Ge2Te3 (P-1, triclinic) by hybrid DFT (HSE06) => computed electronic band gap 1.18 eV
Bi2FeS4 (Pnma, orthorhombic) by hybrid DFT (HSE06) => computed electronic band gap 1.91 eV
CaP2Zn2 (P-3m1, trigonal) by evGW0 => computed electronic band gap 1.87 eV
ordered Ba0.5Sr0.5Fe2O4 (P-31m, trigonal) by r2SCANh => computed electronic band gap 4.20 eV
ordered CuIn0.5Ga0.5Se2 (I-4, tetragonal) by hybrid DFT (HSE06) => computed electronic band gap 1.08 eV
GeTa (Pnma, orthorhombic) by DFT (r2SCAN) => computed electronic band gap 0.00 eV
Hg2Te3Zn (Cc, monoclinic) by hybrid DFT (HSE06) => computed electronic band gap 0.66 eV
strontium squarate (I4/mcm, tetragonal) by DD-RSH-CAM with spin-orbit coupling => computed electronic band gap 5.76 eV
nickel tellurite (Pnma, orthorhombic) by r2SCANh => computed electronic band gap 3.49 eV
double perovskite CrMn2O6Sb by r2SCAN+U => computed electronic band gap 2.40 eV
Bi2S2Te (Pnma, orthorhombic) by hybrid DFT (HSE06) => computed electronic band gap 1.05 eV
ZnCN2 (I-42d) by PBE0 => computed electronic band gap 5.60 eV; vs expt.: band gap 4.32 eV (indirect gap)
BaBPO5 (P3221) by hybrid DFT (HSE06) => computed electronic band gap 7.60 eV
Ca3Ga4O9 (Cmm2, orthorhombic) by r2SCAN0 => computed electronic band gap 5.63 eV
delafossite CuO2Y (R-3m, rhombohedral) by an optimally tuned hybrid with spin-orbit coupling => computed electronic band gap 4.58 eV; vs expt.: CuO2Y (phase not stated): optical gap 3.5 eV
chalcopyrite silver indium diselenide (I-42d, tetragonal), non-spin-polarized by r2SCAN+rVV10 => computed electronic band gap 0.37 eV; vs expt.: AgInSe2 (I-42d): band gap 1.23 eV (approximate value)